{"compound": "Cd1 Cl1 O2 P1", "space_group": "P21/m, No. 11", "method": "HSE06 hybrid DFT", "calculated smallest direct gap [eV]": 3.409}
{"compound": "Ba1 Mg1 O2", "space_group": "P4/nmm, No. 129", "method": "AM05", "mean atomic volume [Å³ per atom]": 15.0}
{"compound": "rock-salt CdSe", "system": "ε_biax = -1% in the (001) plane", "method": "HSE06 hybrid DFT", "remark": "doubtful", "calculated E_gap [eV]": 0.48, "experiment": "unstrained CdSe (P63mc): band gap 1.74 eV (300 K)"}
{"compound": "Al1 O4 V1", "space_group": "Cmcm, No. 63", "method": "DFT (PBEsol)", "reciprocal of the direction-averaged inverse hole effective mass [mₑ]": 1.876, "polycrystalline shear modulus in the Voigt-Reuss-Hill approximation [GPa]": 70.25, "E_Hill [GPa]": 174.7, "highest phonon frequency at q = 0 for the cell used in the calculation [1/cm]": 973.3, "VRH Poisson's ratio": 0.243, "polycrystalline longitudinal elastic wave velocity vl [km/s]": 7.545}
{"compound": "TaNb2W3", "space_group": "Amm2", "method": "HSE06 hybrid DFT", "mean atomic volume [Å³ per atom]": 16.7}
{"compound": "As2 Ga1 In5 P2 Sb2", "space_group": "C2, No. 5", "method": "HSE06 hybrid DFT", "reciprocal of the direction-averaged inverse hole effective mass [mₑ]": 0.096, "In5GaP4Sb2–In5GaAs4Sb2 mixing energy (C222 endmembers as reference) [meV/atom]": 0.347}
{"compound": "Au5InF8", "space_group": "I-4m2", "method": "r2SCAN meta-GGA", "calculated E_gap [eV]": 0.00}
{"compound": "Ba2BO3Br", "space_group": "P-3m1", "method": "MACE-MPA-0 (machine-learned potential)", "B0 [GPa]": 41}
{"compound": "O1 S2 W1", "space_group": "P6/mmm, No. 191", "method": "r2SCAN+SOC", "mean atomic volume [Å³ per atom]": 22.7}
{"compound": "Ga1 Lu1 N1 Y2", "space_group": "P4/mmm, No. 123", "method": "r2SCAN meta-GGA", "D(E) averaged from about 0.2 eV below to about 0.2 eV above EF [states/eV per atom]": 0.375, "ħω_p (directional average) [eV]": 3.320, "bare in-plane plasma frequency ωp,ab [eV]": 3.347, "ħω_p,c [eV]": 3.264, "(ρλ)_avg over directions [10⁻¹⁶ Ω m²]": 21.82, "basal-plane ρλ [10⁻¹⁶ Ω m²]": 21.48}
{"compound": "Cd1 Pb5 S2 Se4", "space_group": "P1, No. 1", "method": "MACE-MPA-0 (machine-learned potential)", "polycrystalline shear modulus in the Voigt-Reuss-Hill approximation [GPa]": 16.60, "E_Hill [GPa]": 39.14, "VRH Poisson's ratio": 0.179, "polycrystalline longitudinal elastic wave velocity vl [km/s]": 2.398, "transverse elastic wave velocity in the polycrystal [km/s]": 1.499, "ΘD (elastic) [K]": 160.7}
{"compound": "Au2 Hf1 Rh1", "space_group": "P4/mmm, No. 123", "method": "DFT-LDA", "D(E) averaged from about 0.2 eV below to about 0.2 eV above EF [states/eV per atom]": 0.841, "average band velocity magnitude at EF [10⁵ m/s]": 2.697}
{"compound": "B6 Hf2 Sc1", "space_group": "P6/mmm, No. 191", "method": "PET-OMAD-S (machine-learned potential)", "B0 [GPa]": 212}
{"compound": "As1 Ca2 Mg1 P1", "space_group": "Cmc21, No. 36", "system": "ε_biax = +1.6% in the (010) plane", "method": "r2SCAN meta-GGA", "lowest zone-centre optic mode frequency (negative when imaginary) [1/cm]": 96.91, "relative permittivity εr (electronic contribution, averaged over directions)": 7.411, "polarization-averaged long-wavelength refractive index": 2.722}
{"compound": "Hf1 Mg3 Y2", "space_group": "P4/mmm, No. 123", "method": "HSE06 hybrid DFT", "B0 [GPa]": 53}
{"compound": "TiP-type ZrAs", "space_group": "P63/mmc, No. 194", "method": "r2SCAN meta-GGA", "calculated E_gap [eV]": 0.00, "experiment": "band gap 0 eV (metallic, no gap)"}
{"compound": "Ge2 Mn1 Pd1 Sr1", "space_group": "F222, No. 22", "method": "DFT (PBEsol)", "D(E) averaged from about 0.4 eV below to about 0.4 eV above EF [states/eV per atom]": 0.553, "spin polarisation near the Fermi level [%]": 9.84, "maximum atom-resolved spin moment [Bohr magnetons]": 3.156}
{"compound": "Ba1 Fe2 N1 Si2", "space_group": "I4/mmm, No. 139", "method": "HSE06 hybrid DFT", "remark": "doubtful", "mean atomic volume [Å³ per atom]": 17.0}
{"compound": "C1 Si1 Sn3", "space_group": "R3m, No. 160", "method": "r2SCAN meta-GGA", "lowest zone-centre optic mode frequency (negative when imaginary) [1/cm]": 20.95}
{"compound": "Pd5 Sc1 Si1", "space_group": "P4/mmm, No. 123", "method": "r2SCAN meta-GGA", "ρ [g/cm³]": 9.287, "mean NN distance [Å]": 2.538, "lattice parameter a [Å]": 3.949, "c-axis lattice parameter [Å]": 6.939, "average Pd-site bond length (first coordination sphere) [Å]": 2.669}
{"compound": "As2 B4 P1 Sb1", "space_group": "R3m, No. 160", "system": "ε_biax = +1% in the (11-20) plane", "method": "r2SCANh", "calculated E_gap [eV]": 1.07}
{"compound": "Ga1 Ge1 V4", "space_group": "P4/mmm, No. 123", "method": "r2SCAN meta-GGA", "E_f [eV per atom]": -0.30}
{"compound": "ordered Hf1.5Zr0.5Sn", "space_group": "P-4m2, No. 115", "system": "-1.5% equibiaxial strain in (001), other strain components zero", "method": "r2SCAN meta-GGA", "remark": "without LO-TO splitting", "ω_max(Γ) [1/cm]": 242}
{"compound": "Cu2 Ni1", "space_group": "I4/mmm, No. 139", "system": "-1.6% [110] uniaxial strain", "method": "DFT (PBEsol)", "lowest zone-centre optic mode frequency (negative when imaginary) [1/cm]": 157.8}
{"compound": "GaAl3N2As2", "space_group": "P3m1", "method": "r2SCAN meta-GGA", "D(E) averaged from about 0.2 eV below to about 0.2 eV above EF [states/eV per atom]": 0.068}
{"compound": "Ga1 In3 S2 Se2", "space_group": "R3m, No. 160", "system": "at a pressure of 3 GPa", "method": "HSE06+D3(BJ)", "mean atomic volume [Å³ per atom]": 23.8}
{"compound": "Al4 Co1 Ru2", "space_group": "R-3m, No. 166", "method": "MACE-MPA-0 (machine-learned potential)", "mean atomic volume [Å³ per atom]": 14.4}
{"compound": "Li1 Rb1 Sb1 Tl1", "space_group": "R3m, No. 160", "method": "WC", "mean atomic volume [Å³ per atom]": 33.0}
{"compound": "Hg1 Mn3 Se3 Te1", "space_group": "P3m1, No. 156", "method": "HSE06 hybrid DFT", "remark": "not the ground state", "electron band mass [mₑ]": 0.10}
{"compound": "Bi1 Cs1 K2", "space_group": "Fm-3m, No. 225", "method": "r2SCAN meta-GGA", "E_f [eV per atom]": -0.53}
{"compound": "B1 Pt2", "space_group": "P63/mmc, No. 194", "system": "ε_biax = +2.25% in the (0001) plane", "method": "r2SCAN meta-GGA", "lattice parameter a [Å]": 2.992, "c-axis lattice parameter [Å]": 10.14, "ρ [g/cm³]": 16.93, "mean NN distance [Å]": 2.198, "min. B–1NN distance [Å]": 2.198, "longest B bond length in the first coordination shell [Å]": 2.198}
{"compound": "Ga3TeSe2", "space_group": "Cm", "system": "-0.5% biaxial strain in the (001) plane", "method": "PET-OMAD-S+D3(BJ) (machine-learned potential)", "mean atomic volume [Å³ per atom]": 24.4}